Simulation summary

- TaHfC2 (C2/m, monoclinic): PET-MAD-S 1.6 (machine-learned potential) shear modulus (Hill average) 156.4 GPa, Young's modulus (Hill average) 384.7 GPa, Poisson's ratio (Hill average) 0.230, longitudinal speed of sound in a polycrystal 5.729 km/s, transverse speed of sound in a polycrystal 3.394 km/s, elastic Debye temperature 492.6 K [observed: TaHfC2 (alloy, Fm-3m): Young's modulus 523.8 GPa]